With DFT (r2SCAN), we obtain for PrAg8Al4 (space group I4/mmm) a shear modulus of elasticity of 33 GPa and an elastic modulus (E) of 88 GPa. Calculations on the (20-21) Zr4AlN2 surface (space group P63/mmc) with DFT (r2SCAN) yield a surface formation energy of 1.7 J/m2. With DFT (r2SCAN), we obtain for Zr3NiAs2 (space group Pnma) a volume of 18 Å³ per atom. With DFT (r2SCAN), we obtain for the (310) MgBe2Te3 surface (space group Cmc21) a surface formation energy of 0.3 J/m2. With DFT (r2SCAN), we obtain for the (100) YPd2In2 surface (space group P21/m) (remark: perhaps lowered by a distortion) a surface formation energy of 1.1 J/m2. Calculations on Sr7CaCr8O32 (space group P1) with DFT (r2SCAN) yield a calculated density of 3.87 g/cc, an E_compound − E_competing phases of 5 meV per atom and an E_coh of 5.32 eV atom⁻¹. Calculations on V5Al2C3 (space group R-3m) with DFT (r2SCAN) yield a ΔH_f of -0.6 eV atom⁻¹. Calculations on Ca2AgO2Br2 (space group I4/mmm) with r²SCAN+rVV10 yield a bulk modulus K of 54 GPa. Calculations on the (11-21) NaBaYF6 surface (space group P3) with DFT (r2SCAN) yield a surface formation energy of 0.5 J/m2. With DFT (r2SCAN), we obtain for TiMn8Ni9Al18 (space group C2/m) a ΔH_f of -0.5 eV atom⁻¹. Calculations on Cd2TeSe (space group I-42d) with hybrid DFT (HSE06) yield a calculated bandgap energy of 1.4 eV. Calculations on Sr2Y2Hf2O9 (space group P-3c1) with PBEsol ΔSCF, scaled to measurement yield an estimated E_abs (Ce³⁺, lowest 4f→5d) of 3.07 eV. With r²SCAN+U, we obtain for HfW4O12 (space group I4/mmm) a largest local moment of 0.41 μ_B, a volume magnetization μ_0M of 0.00 T and a magnetic energy difference ΔE = E_other − E_FM (lowest-energy other order) of -33 meV per magnetic atom. Calculations on calcite-type InBO3 with hybrid DFT (HSE06) yield a high-frequency dielectric constant of 3.30, a minimum optical phonon frequency at q = 0 of 157 cm-1 and a wavenumber of the highest vibrational mode at the Brillouin zone center with TO–LO splitting of 1412 cm-1. Experimentally, Ni3Pt (Pm-3m) has a saturation moment per atom of 0.415 μB (Cu3Au type, 0 K, ordered state). Calculations on L12 Ni3Pt (space group Pm-3m) with DFT (r2SCAN) yield a net magnetic moment μ of 0.7 μ_B/atom. With DFT (r2SCAN), we obtain for Zn4O3S (space group I-42m) an electronic contribution to the dielectric constant from r2SCAN of 4.90.